compound, symmetry, system, lab value, functional, remark, result
AgAlSSe, Cc, "(010) biaxial strain, ε = -1.5%", -, PBEsol+D3(BJ), -, mh* (harmonic average over directions) 0.501 m0
AlFe2Mo, I4/mmm, -, -, GGA-PBE, -, net magnetization 0.0 μB/atom
alpha-NaAlO2, R-3m, -0.5% uniaxial strain along [1-100], -, PBE+D3, -, mean atomic volume 9 A^3/atom
HfZrO4, Pmmn, +0.8% uniaxial strain along [001], -, GGA-PBE, -, total energy per atom referenced to zero strain 0.441 meV/atom; tension-positive uniaxial stress 1.932 GPa
TaCu, Pm-3m, started as P4/mmm, -, GGA-PBEsol, doubtful, mean density of states in a window of roughly ±0.2 eV centred on EF 0.478 states/eV per atom; avg. Fermi velocity vF 3.540 10⁵ m/s
MgCuP, Pnma, +1% biaxial strain in the (100) plane, -, HSE, -, computed energy gap 0.7 eV
Pt3N, P6322, -, -, HSE, -, computed energy gap 0.0 eV
sodium iron trifluoride, Cmcm, alternating spin-up and spin-down (001) planes, "NaFeF3 (Cmcm): volume 11.95 Å³/atom (300 K, diffraction)", GGA-PBEsol, -, mean atomic volume 11 A^3/atom
ordered Mg0.5Hg0.5Se5, C2/m, -, -, GGA-PBEsol, -, mean density of states in a window of roughly ±0.4 eV centred on EF 0.229 states/eV per atom
AsBa2InO6, P4/mmm, -, -, PET-OMat-S (machine-learned potential), -, elastic constant C44 60.64 GPa
AlAsGa2P2, I-4m2, -, -, GGA-PBEsol, -, computed Eg^dir 1.352 eV
MnCoPt3Ni3, P4mm, -, -, GGA-PBEsol, -, unit-cell parameter a 3.728 angstrom; cell parameter along the c axis 7.244 angstrom; D_calc 14.44 g cm⁻³; average distance from each atom to its closest neighbor 2.539 angstrom